Calculations on Al<sub>5</sub>Cu<sub>2</sub>NbRh<sub>5</sub>Ti (P4mm, No. 99) with SevenNet-0 (machine-learned potential) yield a heat of formation of -0.76 eV per atom. With DFT-PBEsol, we obtain for the neutral V<sub>Cu</sub> defect in Al<sub>4</sub>CuRu (I422, No. 97) (24-atom cell, chemical potentials of the pure elements) a formation energy of 1.17 eV. Calculations on the neutral Sn<sub>Ge</sub> defect in GeSn<sub>3</sub> (P-4m2, No. 115) (-1.6% biaxial strain in the (001) plane, 32-atom supercell) with DFT-PBE yield a N(E) within ~0.4 eV of E<sub>F</sub> of 0.103 states/eV per atom. Calculations on the Al<sub>Zn</sub> defect (site 2 of 4) in MgO<sub>3</sub>Zn<sub>2</sub> (Cm, No. 8) (1 out of 12) with DFT-PBE yield a computed maximum bandgap in the neighbourhood of the Fermi energy of 1.307 eV and a computed E<sub>gap</sub> (HOMO-LUMO) of 0.000 eV. In the lab, MgO3Zn2 (alloy, P63mc) shows a band gap of 3.99 eV (film, optical transmission). Calculations on As<sub>2</sub>K<sub>4</sub>Zn (R-3m, No. 166) with PBE0@PBE yield a computed bandgap of 2.08 eV. With r²SCAN+D3(BJ), we obtain for the Cl<sub>S</sub> defect (next to 3 Sn) in MoS<sub>4</sub>Sn (P-6m2, No. 187) (x_Cl = 25%) a unit cell dimension a of 3.363 Å, a unit cell dimension c of 12.66 Å, an average nearest-neighbor distance at the 3-coordinate dopant site of 2.792 Å and a relative change in volume per atom of 3.143 %. Calculations on the (010) rhodium silicide surface (P2<sub>1</sub>/c, No. 14) (9.2 Å thick) with RPBE (remark: doubtful: it includes the strain energy of another functional's geometry) yield a surface formation energy of 1.62 J/m^2. With DFT-HSE06, we obtain for the Ge<sub>Ga</sub> defect in a sheet of GaInS<sub>2</sub> (x_Ge = 11.1%) a computed maximum bandgap in the neighbourhood of the Fermi energy of 1.278 eV and a largest atomic spin magnetic moment of 0.159 Bohr magnetons.